Co$_7$V$_4$Ge$_6$ in Im$\bar{3}$m; WC; mean density of states in a window of roughly ±0.4 eV centred on E$_F$: 1.017 states/eV per atom; spin polarisation near the Fermi level: 39.46 %; largest atomic spin magnetic moment: 0.829 μB
ScGeSbTe$_4$ in I$\bar{4}$m2; LDA; volume per atom: 29 Å³ per atom
2H-InCuO$_2$ in P6$_3$/mmc; PBE0; theoretical minimum direct band gap: 3.436 eV
Ti$_2$CN in P4/mmm, [100] axis strained uniaxially by -1%; PET-OMat-S (machine-learned potential); volume per atom: 10 Å³ per atom
AlNi$_2$Mn in Fm$\bar{3}$m, [001] axis strained uniaxially by +3%; LDA; mean density of states in a window of roughly ±0.2 eV centred on E$_F$: 0.712 states/eV per atom; mean Fermi speed: 3.945 10⁵ m/s; spin polarisation near the Fermi level: -34.27 %; largest atomic spin magnetic moment: 3.074 μB
As$_2$SeS$_2$, two-dimensional (2D) nanosheet; HSE; EA: 3.4 eV
ordered Ga$_{0.5}$Al$_{0.5}$Bi in P3m1; GGA-PBE; theoretical energy band gap: 0.0 eV
Al$_3$As$_2$Sb in P3m1, +1% (0001) biaxial strain; PBE0@PBE; theoretical minimum direct band gap: 1.637 eV
InScN2 in P3m1, +2% uniaxial strain along [1-100], other dimensions held; GGA-PBEsol; average nearest-neighbor distance: 2.123 Å; shortest N nearest-neighbour distance: 2.103 Å; maximum first-shell N–neighbour separation r$_{max}$: 2.191 Å
ordered Ta$_{0.5}$Nb$_{0.5}$P$_2$ in Cm, [100] axis strained uniaxially by +1.2%; WC; volume per atom: 16 Å³ per atom
VZrHfSe$_6$, two-dimensional (2D) nanosheet, ε$_{biax}$ = +2% in plane; PET-OMat-S (machine-learned potential); E$_{strained}$ − E$_{unstrained}$: 4.378 meV per atom; mean in-plane stress (σ$_{xx}$ + σ$_{yy}$)/2 (negative in compression): 2.079 N/m
TlGeI$_3$ in R3m, [0001] axis strained uniaxially by +0.8%; LDA; harmonic average of the effective mass of holes over crystal directions: 0.265 m_0
ordered In$_{0.8}$Al$_{0.2}$P$_{0.8}$As$_{0.2}$ in Imm2; GFN1-xTB (tight binding) (remark: without LO-TO splitting); highest optical phonon frequency at Γ: 367 cm^-1
ordered In$_{0.25}$Ga$_{0.25}$Al$_{0.5}$N in P3m1, [1$\bar{1}$00] axis strained uniaxially by +1%; GGA-PBEsol; volume per atom: 12 Å³ per atom
rhombohedral Sb in R$\bar{3}$m, +0.75% (0001) biaxial strain; LDA (remark: doubtful); mean density of states in a window of roughly ±0.2 eV centred on E$_F$: 0.082 states/eV per atom
ordered Ga$_{0.5}$Al$_{0.5}$P in Cm, [010] axis strained uniaxially by +1.2%; SevenNet-l3i5 (machine-learned potential); E$_{strained}$ − E$_{unstrained}$: 1.017 meV per atom; uniaxial stress (tension positive): 1.305 GPa
Mg$_3$STe$_2$ in I$\bar{4}$m2; GGA-PBE; effective mass of electrons: 0.21 m_0
TlZnDy in P6$_3$/mmc, at the lattice parameters of LaZnTl; r2SCAN+D3(BJ)-ATM; total magnetic moment per atom: 1.6 Bohr magnetons per atom
CaF$_2$ in Pmc2$_1$, strained +1.12% in shear between [100] and [010]; HSE06@PBE; theoretical minimum direct band gap: 8.961 eV; vs lab value: unstrained CaF2 (Fm-3m): smallest direct gap 12.1 eV (far-UV reflectance)
Sr2ScNbO6 in P4/mmm; AM05; effective mass of electrons: 0.41 m_0
ordered ZnSi$_{0.5}$Ge$_{0.5}$N$_2$ in Pc, +2% (001) biaxial strain, out-of-plane dimension fixed; GGA-PBEsol (remark: doubtful); E$_{strained}$ − E$_{unstrained}$: 11.83 meV per atom
InAlN2 in P3m1; GGA-PBE (remark: doubtful: it includes the strain energy of another functional's geometry); ΔE (vs. Pmn21 phase): 49.72 meV per atom
NaRbSeO$_4$ in P$\bar{3}$m1; optB88-vdW; effective mass of electrons: 0.53 m_0
CdHgZn2S4 in P3m1, -2% biaxial strain in the (0001) plane; Stillinger-Weber (force field); volume per atom: 22 Å³ per atom
Mg$_2$GeO$_4$ in P$\bar{3}$m1, +1% (0001) biaxial strain; GGA-PBE; volume per atom: 12 Å³ per atom; vs lab value: unstrained Mg2GeO4 (Fd-3m): volume 10.01 Å³/atom (diffraction)
ilmenite-type SnCoO$_3$; r²SCAN; largest atomic spin magnetic moment: 2.700 μB
ordered Ge$_{0.375}$Si$_{0.625}$ in Amm2, [010] axis strained uniaxially by -2.4%; r²SCAN; lowest q = 0 optical phonon frequency ν$_{opt}$ (minus sign if imaginary): 78.83 cm^-1
MoCrO$_6$ in P4mm; r²SCAN (remark: without LO-TO splitting); highest optical phonon frequency at Γ: 1063 cm^-1
ordered Al$_{0.75}$In$_{0.25}$P in P$\bar{4}$3m, +1% (001) biaxial strain; GGA-PBEsol; lowest q = 0 optical phonon frequency ν$_{opt}$ (minus sign if imaginary): 91.94 cm^-1
InAlO$_3$ in R$\bar{3}$c, +2% (0001) biaxial strain, out-of-plane dimension fixed; GGA-PBE; E$_{strained}$ − E$_{unstrained}$: 12.09 meV per atom; average in-plane stress (tensile positive): 9.445 GPa
Pt$_3$PdSiGe$_3$ in Pm; GGA-PBEsol; volume per atom: 16 Å³ per atom
ScYAg6 in R-3m; GGA-PBEsol; E$_{form}$: -0.2 eV per atom